DFT results

intermetallic Y2In [P63/mmc, hexagonal] / DFT (PBEsol) / density of states N(E) averaged over approximately EF ± 0.2 eV 1.335 states/eV per atom
NiPt3Si4 (nickel platinum silicide) [Pm, monoclinic] / DFT-LDA / density of states N(E) averaged over approximately EF ± 0.4 eV 0.278 states/eV per atom
Fe2PCl [P4mm, tetragonal] / DFT (PBE) / density of states N(E) averaged over approximately EF ± 0.2 eV 0.630 states/eV per atom / mean Fermi velocity ⟨vF⟩ 2.559 10⁵ m/s / degree of spin polarisation around EF -23.92 % / maximum spin magnetic moment on a single atom 2.067 μ_B
intermetallic PdNi4 (001) surface [C2/m, monoclinic], 10.6-Å-thick slab / DFT-LDA / work function φ 4.44 eV
stishovite (SiO2), neutral Si vacancy, 24-atom host supercell / WC (remark: doubtful: the moment doesn't fit the electron count, so bands are partly filled on this k-mesh) / net magnetic moment of the simulation cell (spin only) 3.219 μ_B / maximum spin magnetic moment on a single atom 0.451 μ_B
intermetallic Ag4Al [R-3m, rhombohedral] / DFT (r2SCAN) / density of states N(E) averaged over approximately EF ± 0.2 eV 0.270 states/eV per atom
ZnCdGeSiO6 [R3, rhombohedral] / DFT (PBE) / volume 10.6 Å3/atom
Al5P2As2Sb [Imm2], (010) surface, 6.0 Å film / LAK / electron affinity (EA) 4.89 eV
SnGeC2, neutral Ge vacancy in a sheet, 32-atom cell / DFT (PBE) / net magnetic moment of the simulation cell (spin only) 4 μ_B / maximum spin magnetic moment on a single atom 1.179 μ_B
zinc-blende CdTe [F-43m], (110) surface, 6.9 Å film / DFT (PBE) / electron affinity (EA) 3.49 eV [experimental value: CdTe (F-43m): electron affinity 4.28 eV]
GaAlAsSb [R3m, rhombohedral], neutral antisite Al on the As sublattice, supercell size: 28 atoms, reference: pure elements / SCAN (remark: doubtful: it includes the strain energy of another functional's geometry) / defect formation enthalpy ΔHf 2.88 eV
ZnHfO3 (zinc hafnium oxide) [R3c, rhombohedral] / DFT (PBE) / elastic stiffness constant C33 256.1 GPa / elastic stiffness constant C44 87.37 GPa / Poisson's ratio (Voigt–Reuss–Hill average) 0.309 / longitudinal sound velocity vl (polycrystalline) 6.060 km s⁻¹ / transverse sound velocity vt of the polycrystalline aggregate 3.186 km s⁻¹ / Debye temperature ΘD from the average sound velocity 465.0 K